formula  space group  method  fraction of non-O, non-H atoms dissolved or released as gas at pH 0 and 0 V [%]  volume of oxygen-bearing solid decomposition products relative to the original volume at 0 V and pH 0  Pourbaix decomposition energy at pH 0 and 0 V [eV atom⁻¹]
Mo3SbS3  R-3, No. 148  a Pourbaix diagram (r2SCAN+rVV10, with tabulated energies of ions and oxides)  36  0.0  0.52